DFT results

DFT (PBEsol) run on LuKSe2 (P-3m1), under biaxial strain of +1% in the (10-10) plane (remark: without LO-TO splitting) finished: highest optical phonon frequency at Γ = 181 cm⁻¹
r²SCAN+D3(BJ) run on ordered Sb2S1.5Se0.5Te (R3m) finished: lowest optical-branch frequency at the BZ center (negative for an imaginary mode) = 13.42 cm⁻¹
PET-OMAD-S (machine-learned potential) run on BaVPO6 (P312) finished: V/N = 12.8 Å³/atom; vs measured: BaVPO6 (P21/c): volume 13.70 Å³/atom (diffraction)
WC run on AlRhZrMg (F-43m) finished: harmonic average of the effective mass of holes over crystal directions = 0.826 mₑ
MACE-MPA-0+D3(BJ) (machine-learned potential) run on Sn3SSe5 (R3), +1.2% shear deformation between [1-100] and [11-20] finished: E_strained − E_unstrained = 0.365 meV atom⁻¹, τ_shear = 0.390 GPa
r2SCAN meta-GGA run on PbMn3 (Cmcm) finished: DOS within ~0.2 eV of EF = 0.700 states/eV per atom, spin polarization ratio near the Fermi energy = -57.13 %, largest atomic spin magnetic moment = 4.014 Bohr magnetons
DD-PBE0 run on TiPbTeO6 (P312) finished: calculated energy gap = 3.18 eV
DFT (PBEsol) run on B5P2AsSb2 (R3m) finished: arithmetic mean of the Voigt and Reuss shear moduli = 112.6 GPa, E_Hill = 262.6 GPa, second-order elastic constant C11 = 287.9 GPa, second-order elastic constant C12 = 54.70 GPa, second-order elastic constant C13 = 42.22 GPa
HSE06 hybrid DFT run on RaRbF6 (Pm-3) finished: V/N = 18.1 Å³/atom
rVV10 run on Mo2WSTe5 (Cm) finished: V/N = 25.5 Å³/atom
r2SCAN meta-GGA run on Ba3CoN2O (P4/mmm) finished: V/N = 21.8 Å³/atom
DFT (PBEsol) run on RbO2F2 (C2/m) finished: lowest optical-branch frequency at the BZ center (negative for an imaginary mode) = -36.54 cm⁻¹
r2SCAN meta-GGA run on HfAg2Cs2Se3S (P1) finished: low-frequency dielectric constant = 8.2
r²SCAN+D3(BJ) run on LaSI (R-3m) finished: lowest optical-branch frequency at the BZ center (negative for an imaginary mode) = 46.92 cm⁻¹, mean phonon thermal conductivity κph at a temperature of 300 K = 2.443 W/m·K, phonon thermal conductivity κph in the plane normal to c at room temperature = 3.328 W/m·K, lattice thermal conductivity κL along c at room temperature = 0.675 W/m·K, average lattice thermal conductivity of the isotopically pure crystal at room temperature = 2.447 W/m·K
DFT (PBEsol) run on ordered Mg0.5Zn0.5GeP2 (I-4), keeping the MgCdGe2P4 lattice (remark: doubtful) finished: average high-frequency dielectric constant = 11.65, static refractive index n(0) averaged over directions = 3.413
AM05 run on InAl2Bi3 (Imm2) (remark: doubtful: it includes the strain energy of another functional's geometry) finished: formation enthalpy = 0.10 eV per atom
WC run on Y2TbSi6 (R-3m) (remark: not the ground state; doubtful: the run may have ended in a false, metastable or unconverged electronic or spin state) finished: DOS within ~0.2 eV of EF = 3.111 states/eV per atom, largest atomic spin magnetic moment = 0.000 Bohr magnetons
r²SCAN+D3(BJ) run on Sn2PtS3Se3 (P3m1), -2.4% uniaxial strain along [0001] finished: E_strained − E_unstrained = 1.124 meV atom⁻¹, uniaxial stress (+ tensile, − compressive) = -0.672 GPa
vdW-DF-cx run on HZnOF (Pnma) (remark: doubtful: it includes the strain energy of another functional's geometry) finished: formation enthalpy = -1.66 eV per atom
DFT (PBEsol) run on AlTa (P4/nmm) finished: room-temperature resistivity = 22.7 μΩ·cm; vs measured: AlTa (phase not stated): resistivity 27 μΩ cm
Stillinger-Weber (force field) run on 15R-ZnS, +3.6% [11-20] uniaxial strain, lateral dimensions fixed finished: E_strained − E_unstrained = 8.266 meV atom⁻¹, uniaxial stress (+ tensile, − compressive) = 3.893 GPa
r²SCAN+D3(BJ) run on ordered SnS1.75Se0.25 (Cm) finished: formation enthalpy = -0.57 eV per atom
TASK run on Sb2O3 (P2_1/c), under biaxial strain of -3.6% in the (010) plane finished: calculated minimum direct band gap = 3.582 eV; vs measured: unstrained Sb2O3 (Pccn): band gap 3.32 eV (powder, UV-Vis diffuse reflectance)
DFT (PBEsol) run on Pb4CaS5 (Immm) finished: electron effective mass m* = 0.25 mₑ
DFT (PBEsol) run on NiNbTi (I4mm) (remark: without LO-TO splitting) finished: highest optical phonon frequency at Γ = 277 cm⁻¹
r²SCAN0 run on CaFI (P4/nmm) finished: calculated energy gap = 6.43 eV
rVV10 run on LiZnAs (R-3m) (remark: doubtful: the cell is unstable against strain in DFT) finished: second-order elastic constant C11 = 117.8 GPa, second-order elastic constant C12 = 27.68 GPa, second-order elastic constant C13 = 1.13 GPa, second-order elastic constant C33 = 29.92 GPa, second-order elastic constant C44 = -13.54 GPa
rev-vdW-DF2 run on WZrMo2S8 (P-6m2) finished: formation enthalpy = -1.10 eV per atom
evGW0@PBEsol run on Hf3SSe5 (P31m) finished: calculated energy gap = 1.44 eV
HSE06 hybrid DFT run on Be2SnPbPAs3 (P1) finished: V/N = 22.0 Å³/atom
HSE12+SOC run on Nb3TiC2N2 (Pmm2), on the lattice of Nb3VC2N2 finished: DOS within ~0.2 eV of EF = 0.284 states/eV per atom
PET-OMAD-S+D3(BJ) (machine-learned potential) run on SrZnSi2N4 (I-4) finished: arithmetic mean of the Voigt and Reuss shear moduli = 63.51 GPa, E_Hill = 166.9 GPa, second-order elastic constant C11 = 310.3 GPa, second-order elastic constant C12 = 95.66 GPa, second-order elastic constant C13 = 132.2 GPa, second-order elastic constant C33 = 135.7 GPa